formula  space group  system  functional  remark  result  experiment
Zr5Al2C3  R-3m  -0.8% uniaxial strain along [0001]  PET-OMAD-S (machine-learned potential)  -  average volume per atom 16.1 Å^3/atom  -
CrIrCa$_2$O$_6$  P$\bar{1}$  -  PBE+U  -  average volume per atom 11.6 Å^3/atom  -
Sn$_3$TiS$_4$Te$_4$  R3m  (0001)-plane biaxial strain: -2.4%  DFT-PBEsol  -  unit-cell parameter a 7.631 Å; lattice parameter c 19.02 Å; calculated density 5.415 g/cm3; mean distance to the closest neighbouring atom 2.607 Å; minimum first-shell distance around Sn 2.569 Å; longest Sn–neighbour distance in the first coordination sphere 2.626 Å  -
SiO2  Ima2  +1.6% biaxial strain in the (001) plane, other dimensions held  DFT-PBEsol  -  effective mass of electrons 0.61 m_e  SiO2 (amorphous): electron mass 0.5 m_e (film, tunnelling effective mass, thermally grown thin oxide, Fowler-Nordheim tunnelling)
Ge$_2$SbGaTe$_5$  P3m1  under an applied pressure of 1 GPa  rSCAN  -  D(E) averaged from about 0.2 eV below to about 0.2 eV above E$_F$ 0.240 states/eV per atom  -
VTiS$_4$  P$\bar{3}$m1  -  PBE+D3(BJ)  -  unit-cell parameter a 3.259 Å; lattice parameter c 11.05 Å; calculated density 3.707 g/cm3; mean distance to the closest neighbouring atom 2.374 Å; minimum first-shell distance around Ti 2.388 Å; longest Ti–neighbour distance in the first coordination sphere 2.388 Å  -
ZnCdS$_2$  Ima2  (100)-plane biaxial strain: -3%  PBE+D3  -  calculated band-gap energy 1.41 eV  -
BiCl$_3$ (bismuth(III) chloride)  -  atomically thin sheet  SCAN  -  ionization potential 8.16 eV  -
h-boron nitride  -  uniaxial strain ε = +0.8% along [1$\bar{1}$00]  rev-vdW-DF2  -  unit-cell parameter a 2.524 Å; lattice parameter c 6.551 Å; calculated density 2.292 g/cm3; mean distance to the closest neighbouring atom 1.452 Å; minimum first-shell distance around B 1.452 Å; longest B–neighbour distance in the first coordination sphere 1.458 Å  unstrained BN (hexagonal (h-BN), P63/mmc): density 2.18 g/cm³; unstrained BN (hexagonal, P63/mmc): a = 2.5, c = 6.7 Å
SnZrO$_4$  C2  (001)-plane biaxial strain: +1%  LAK  doubtful  m$_h$* (harmonic average over directions) 3.433 m_e  -
TlBGaAl$_2$As$_5$  R3m  -  DFT-PBE  doubtful: it includes the strain energy of another functional's geometry  E$_{form}$ -0.04 eV per atom  -
LiO₇Rb₃V₂  No. 20  -  PBE+U  -  magnetic moment 0.00 μB/atom  -
MoW$_2$VSe$_8$  P$\bar{6}$m2  -  PBE+D3(BJ)  -  D(E) averaged from about 0.4 eV below to about 0.4 eV above E$_F$ 0.172 states/eV per atom; spin polarisation in the vicinity of the Fermi level -21.80 %; highest spin moment of any atom 0.833 μ_B  -
Sc$_2$Ba$_2$CAs$_2$  P$\bar{6}$m2  -  DFT-PBEsol  -  calculated density 4.711 g/cm3; mean distance to the closest neighbouring atom 2.706 Å; unit-cell parameter a 4.030 Å; lattice parameter c 13.19 Å; mean Ba-site bond distance (CN = 4) 3.094 Å  -
WMoSe4  P-6m2  +2.25% biaxial strain in the (0001) plane  PBE+D3(BJ)  -  average volume per atom 20.5 Å^3/atom  -
Sn$_2$Ge$_2$Se$_3$Te  Pm  (001)-plane biaxial strain: +1.5%  rev-vdW-DF2  -  average volume per atom 27.6 Å^3/atom  -
ZnHg$_2$Te$_3$  C2  -  DFT-PBEsol  -  average volume per atom 28.4 Å^3/atom  -
Mn2GaAl  Pmmm  spins alternating (010) planes  RPBE  -  D(E) averaged from about 0.4 eV below to about 0.4 eV above E$_F$ 0.605 states/eV per atom; highest spin moment of any atom 2.702 μ_B; ΔE vs. FM start 15.64 meV per Mn atom  -
Sc2InGaAl2N6  C2  -  DFT-PBEsol  -  unit-cell parameter a 10.17 Å; lattice constant b 9.221 Å; lattice parameter c 5.327 Å; calculated density 5.564 g/cm3; mean distance to the closest neighbouring atom 2.085 Å; β (conventional cell) 99.69 deg  -
Fe$_5$CuSe$_6$  P$\bar{3}$m1  -  SevenNet-l3i5 (machine-learned potential)  -  lowest zone-center optical phonon frequency (negative if imaginary) 30.24 cm⁻¹  -
Zn$_4$SSe$_2$Te  Ama2  -  GLLB-SC  -  m$_h$* (harmonic average over directions) 0.277 m_e  -
WTiHfSi$_6$  P2  -  PET-OMAD-S (machine-learned potential)  -  average volume per atom 14.2 Å^3/atom  -
Cu4O2SeS  P2  -  DFT-r2SCAN  -  D(E) averaged from about 0.2 eV below to about 0.2 eV above E$_F$ 0.424 states/eV per atom  -
CoFe  Cmmm  -  EAM (force field)  -  E − E(CuPt-type) -38.13 meV atom⁻¹  -
Cu$_2$CeSiGe  I4mm  (100)-plane biaxial strain: +0.8%  PET-OMat-S (machine-learned potential)  -  E$_{strained}$ − E$_{unstrained}$ 1.406 meV atom⁻¹; average in-plane stress (σ$_{xx}$ + σ$_{yy}$)/2 (tensile > 0) 1.630 GPa  -
Al2ScLuO6  P3m1  -  DFT-PBE  -  E$_{form}$ -3.06 eV per atom  -
6H-carborundum  P6$_3$mc  (10$\bar{1}$0) plane strained biaxially by +2%, remaining dimensions unchanged  GFN1-xTB (tight binding)  -  m$_h$* (harmonic average over directions) 0.989 m_e  unstrained SiC (6H, P63mc): hole mass 1 m_e (single overall value)
rock-salt calcium monoselenide  Fm$\bar{3}$m  -  DFT-PBEsol  -  calculated band-gap energy 1.88 eV  band gap 3.85 eV
Nb$_3$Ta  Pm$\bar{3}$n  -  DFT-PBEsol  -  E$_{form}$ 0.07 eV per atom  -
FeLiN  P6$_3$mc  -  DFT-PBEsol  doubtful: the gap is so narrow that the bands may be crossed or inverted  calculated band-gap energy 0.13 eV  -
HgPbSTe  P3m1  -  MACE-MPA-0 (machine-learned potential)  -  bulk modulus B$_0$ 29 GPa  -
Mg$_4$BaSi$_3$  P4/mmm  -  DFT (LDA)  -  D(E) averaged from about 0.2 eV below to about 0.2 eV above E$_F$ 0.175 states/eV per atom  -